DFT results

According to r2SCAN+SOC, Al2InP2N (space group P3m1, trigonal) has a calculated bandgap energy of 0.4 eV.
At the PBEsol level, Al4InAuY (space group P4/mmm, tetragonal) (with the lattice vectors of YRhInAl4) shows a calculated bandgap energy of 0.0 eV.
According to HISS, TiMnRhGe (space group F-43m) (-0.8% biaxial strain in the (001) plane) has a calculated bandgap energy of 1.2 eV.
At the r2SCAN+rVV10 level, Sc2Sb2S3Te3 (space group R-3m) shows a calculated bandgap energy of 0.0 eV.
In the lab, Ni (Fm-3m) shows a band gap of 0 eV (a metal, no gap). At the HSE06 level, hcp Ni (space group P63/mmc) (remark: doubtful: the cell isn't fully relaxed) shows a calculated bandgap energy of 0.0 eV.
As measured, HfO2 (phase not stated) has a band gap of 5.9 eV. According to evGW0@PBEsol, HfO2 (space group Pmn21, orthorhombic) has a calculated bandgap energy of 5.8 eV.
At the r2SCAN+rVV10 level, W3Ti (space group Immm, orthorhombic) shows a calculated bandgap energy of 0.0 eV.
According to r2SCAN+D3(BJ), Al4PAsSb2 (space group I-4, tetragonal) has a calculated bandgap energy of 1.5 eV.
At the HSE12 level, Ge4Si3C (space group Pm, monoclinic) shows a calculated bandgap energy of 0.0 eV.
According to HSE06, Zr3S5Te (space group P31m) has a calculated bandgap energy of 1.3 eV.
According to DD-r2SCANH, CsSnCO3F (space group P-6m2) has a calculated bandgap energy of 4.8 eV.
At the vdW-DF3-opt2 level, ZnMoTiHf (space group P4mm, tetragonal) shows a calculated bandgap energy of 0.0 eV.
At the HSE06+D3 level, PS (space group C2/c, monoclinic) (at 1 GPa) shows a calculated bandgap energy of 2.9 eV.
According to HISS, TaV2MoC4 (space group R3m, rhombohedral) has a calculated bandgap energy of 0.0 eV.
At the DD-r2SCANH level, TiRuTe (space group F-43m) shows a calculated bandgap energy of 1.3 eV.
According to HSE06, Ni2TiSc (space group P4/mmm, tetragonal) has a calculated bandgap energy of 0.0 eV.